Calculated properties

PBE+U predicts that Gd3CoAu5 in R-3 has a maximum spin magnetic moment on a single atom of 6.950 μB.

GGA-PBEsol gives O14P4SrV2 in P-1, #2 (+1.5% [010] uniaxial strain) a maximum spin magnetic moment on a single atom of 1.866 μB, a strain energy Es of 0.857 meV/atom and a uniaxial stress (tension positive) of 1.621 GPa.

GGA-PBEsol predicts that Mn2SeTe in P2/m, #10 (+3% uniaxial deformation along [001], cell otherwise fixed) has a maximum spin magnetic moment on a single atom of 4.280 μB.

r²SCAN gives barium magnesium nickel fluoride (Ba2Mg2NiF10) in C2/m, #12 a maximum spin magnetic moment on a single atom of 1.760 μB.

HSE predicts that W2TiVO8 in Immm (+2.4% biaxial strain in the (001) plane, other dimensions held) (remark: not the ground state) has a maximum spin magnetic moment on a single atom of 1.570 μB.

r²SCAN gives NaCrSiO4 in P213 a maximum spin magnetic moment on a single atom of 2.780 μB.

r²SCAN predicts that CsF3MnO in Pbam, #55 has a maximum spin magnetic moment on a single atom of 3.550 μB.

r²SCAN gives BaMnSO2 in P4/mmm a maximum spin magnetic moment on a single atom of 2.790 μB.

In the lab, CuCrS2 (R3m) shows an ordered moment of 2.37 μB (for Cr, by neutron diffraction). GGA-PBEsol predicts that copper chromium sulfide (CuCrS2) in R3m, #160 has a maximum spin magnetic moment on a single atom of 2.816 μB.

r²SCAN gives LaBiFe2O6 in R3 (-1.6% biaxial strain in the (0001) plane) a maximum spin magnetic moment on a single atom of 3.911 μB, a strain energy Es of 6.916 meV/atom and a mean in-plane stress σ∥ (positive = tensile) of -5.632 GPa.

GGA-PBE gives barium chromium oxide (BaCrO2) in P4/mmm, #123 a maximum spin magnetic moment on a single atom of 2.821 μB.

PBE+U predicts that indium manganese fluoride (InMnF4) in I4/mcm, #140 has a maximum spin magnetic moment on a single atom of 3.870 μB.